Simulation summary

When hexagonal zinc metatitanate is calculated with GGA-PBEsol, the E_f is -2.49 eV atom⁻¹. Measurements on ZnTiO3 (R-3) find a formation enthalpy of -309.1 kcal/mol (298 K). When calcium selenate (Cmcm) is calculated with MACE-MPA-0 (machine-learned potential) (remark: without LO-TO splitting), the highest Γ-point phonon frequency is 839 cm-1. We ran HSE06@PBE on InNO4 (P3_221) and found that its calculated E_g (direct) is 3.735 eV. When ordered Cd0.5Zn0.5S0.5Se0.5 (Pmm2) (+2.25% (100) biaxial strain) is calculated with GGA-PBEsol, the maximum distance from Cd to its first-shell neighbors is 2.632 angstrom and the lattice strain perpendicular to the (100) planes is -1.864 %. When Mo2GaC MAX phase (uniaxially strained by -2.4% along [1-100]) is calculated with PET-OMat-S (machine-learned potential), the E_strained − E_unstrained is 5.302 meV atom⁻¹ and the applied uniaxial stress (σ > 0 for tension) is -5.359 GPa. We ran GGA-PBE on ordered BaHf0.25Zr0.25Ti0.5O3 (Amm2) (-1% (100) biaxial strain) and found that its electron band mass is 0.78 m_0. We ran SevenNet-l3i5+D3(BJ) (machine-learned potential) on ScLiH2F2 (R3m) and found that its average volume per atom is 10.4 Å³ per atom. When ordered Mg0.5Cd0.5WO4 (P2) (+3.6% strain along [001], no Poisson relaxation) is calculated with MS2, the electron band mass is 2.64 m_0. We ran PW91 on rock-salt hafnium nitride (Fm-3m) and found that its density of states N(E) averaged over approximately E_F ± 0.2 eV is 0.312 states/eV per atom and its average band velocity magnitude at E_F is 10.71 10⁵ m/s. We ran DFT-LDA on ZrWTe8 (P422) (uniaxially strained by +2.4% along [110]) and found that its density of states N(E) averaged over approximately E_F ± 0.2 eV is 0.287 states/eV per atom. We ran GGA-PBE on Ti2NbVO8 (C2/m) (at 6 GPa) and found that its average volume per atom is 10.6 Å³ per atom. We ran GGA-PBEsol on InN (P63/mmc) and found that its total energy per atom referenced to the wurtzite (B4) structure is 334.6 meV atom⁻¹. We ran r²SCAN on NiAl (R-3m) (+1.6% biaxial strain in the (0001) plane) (remark: without LO-TO splitting) and found that its highest Γ-point phonon frequency is 352 cm-1. When CuInAl (Amm2) (uniaxially strained by +1% along [100]) is calculated with CHGNet 0.3.0 (machine-learned potential) (remark: doubtful: it relaxed to a cell whose proportions differ from the given one's by over 8%), the average volume per atom is 17.6 Å³ per atom. When ordered WS1.25Te0.75 (Cm) (-3.6% (100) biaxial strain) is calculated with MACE-MPA-0+D3(BJ) (machine-learned potential), the E_strained − E_unstrained is 34.42 meV atom⁻¹ and the average in-plane stress (tensile positive) is -7.700 GPa. When an ultrathin sheet of ZrSn2S6 is calculated with LAK, the calculated E_g (direct) is 2.025 eV. When CaCeFe2O6 (R32) is calculated with CHGNet 0.3.0 (machine-learned potential), the frequency of the lowest Γ-point optical mode (negative values denote imaginary frequencies) is -105.6 cm-1. When SnCdSe2 (P3m1) (lattice parameters set to PbCdSe2 values) is calculated with HSE, the calculated E_g (direct) is 1.964 eV. We ran GGA-PBEsol on Ta2InC (P6_3/mmc) and found that its calculated energy gap is 0.00 eV. When YScBN3 (P3m1) is calculated with r²SCAN, the calculated energy gap is 0.54 eV. We ran r²SCAN on Si3C (P3m1) and found that its cell parameter a is 3.420 angstrom, its c is 17.80 angstrom, its density is 2.659 g/cm3, its mean distance to the closest neighbouring atom is 2.040 angstrom, its shortest bond length from Si to its first coordination sphere is 1.919 angstrom and its maximum distance from Si to its first-shell neighbors is 2.351 angstrom. When 3R-tungsten disulfide (R3m) (-0.75% (0001) biaxial strain) is calculated with r2SCAN+D3(BJ) (remark: without LO-TO splitting), the highest Γ-point phonon frequency is 443 cm-1. As measured, unstrained WS2 (P63/mmc) has a highest zone-centre phonon of 438.3 cm⁻¹ (powder, 300 K, infrared reflectance). We ran r2SCAN+rVV10 on ScB3N4 (P-6m2) (on the lattice of AlB3N4) and found that its density of states N(E) averaged over approximately E_F ± 0.2 eV is 0.190 states/eV per atom. When rhombohedral antimony (+2.4% equibiaxial strain in (0001), other strain components zero) is calculated with PET-OMat-S (machine-learned potential) (remark: without LO-TO splitting), the highest Γ-point phonon frequency is 119 cm-1. In the lab, unstrained Sb (rhombohedral beta-phase (grey arsenic type), R-3m) shows a highest zone-centre phonon of 149.2 cm⁻¹ (Raman spectroscopy).